hexagonal La2O2S [P-3m1] was studied in DFT-PBEsol, where its c44 equals 64.47 GPa, its Voigt-Reuss-Hill Poisson ratio ν_VRH equals 0.287, its polycrystalline longitudinal elastic wave velocity vl equals 5.503 km s⁻¹, its vt (polycrystal) equals 3.006 km s⁻¹ and its ΘD (elastic) equals 372.7 K. B2 YRh [Pm-3m] was studied in PET-OMAD-S (machine-learned potential), where its ΔHf equals -0.82 eV/atom. Measurements on YRh (Pm-3m) find a formation enthalpy of -152 kJ/mol, or -0.789 eV/atom (298 K, high temperature calorimetry). B1 lithium chloride was studied in GLLB-SC, where its conduction-band effective mass equals 0.49 m₀. cubic Cs2PbCl6 (caesium hexachloroplumbate(IV)) [Fm-3m] (biaxially strained by -2.4% in the (001) plane) was studied in DFT-HSE06, where its calculated lowest direct bandgap equals 2.379 eV. Within DFT-r2SCAN, hexagonal Mo2PSi [P-6m2] is found to have a wavenumber of the lowest-lying optical phonon at the Brillouin zone centre (negative if imaginary) of 203.7 cm-1, a basal-plane ρe-ph at 300 K of 18.65 μΩ cm, a phonon-limited resistivity along the c axis at 300 K of 16.01 μΩ cm, an electron-phonon mass enhancement parameter λ of 0.316 and an electronic mean free path at T = 300 K of 7.684 nm. Within PET-OMAD-S (machine-learned potential), rock-salt barium monotelluride [Fm-3m] (remark: without LO-TO splitting) is found to have a highest phonon wavenumber at q = 0 (without LO–TO splitting) of 96 cm-1. cubic zinc monoselenide was studied in RPBE, where its cell volume per atom equals 25.5 Å^3/atom. In experiments on it, the volume is 22.76 Å³/atom (diffraction). zinc-blende GeSi (biaxially strained by -1% in the (001) plane) was studied in PBEsol on HSE06 bands + SOC, where its μn (directional avg., T = 300 K) equals 1132 cm²/Vs, its average electron mobility in the strained plane at 300 K equals 908.0 cm²/Vs, its mobility of electrons along the normal to the strained plane at T = 300 K equals 1579 cm²/Vs, its orientation-averaged mobility of holes at 300 K equals 3316 cm²/Vs, its 300 K average hole mobility in the plane of the applied strain equals 3616 cm²/Vs and its μp normal to the strained plane at 300 K equals 2715 cm²/Vs. Within Stillinger-Weber (force field), wurtzite zinc monosulfide [P6_3mc] ([0001] axis strained uniaxially by -1%) (remark: without LO-TO splitting) is found to have a highest phonon wavenumber at q = 0 (without LO–TO splitting) of 475 cm-1. As measured, unstrained ZnS (F-43m) has a highest zone-centre phonon of 277 cm⁻¹ (Raman scattering at room temperature). Within SevenNet-l3i5+D3(BJ) (machine-learned potential), KYS2 [R-3m] (-0.75% biaxial strain in the (0001) plane) is found to have a cell volume per atom of 25.0 Å^3/atom. Measurements on unstrained KYS2 (R-3m) find a volume of 25.54 Å³/atom (293 K, diffraction). hexagonal B8Hf3Ta [P6/mmm] was studied in DFT-PBEsol, where its c33 equals 457.0 GPa, its c44 equals 271.4 GPa, its ω_max(Γ) of the simulation cell equals 818.1 cm-1, its mixing energy relative to HfB2 and TaB2 in the P6/mmm structure equals -8.843 meV atom⁻¹, its Voigt-Reuss-Hill Poisson ratio ν_VRH equals 0.161 and its polycrystalline longitudinal elastic wave velocity vl equals 7.199 km s⁻¹. cubic KTaO3 (potassium metatantalate) [Pm-3m] was studied in rSCAN (remark: doubtful), where its directionally averaged hole effective mass (harmonic mean) equals 1.503 m₀.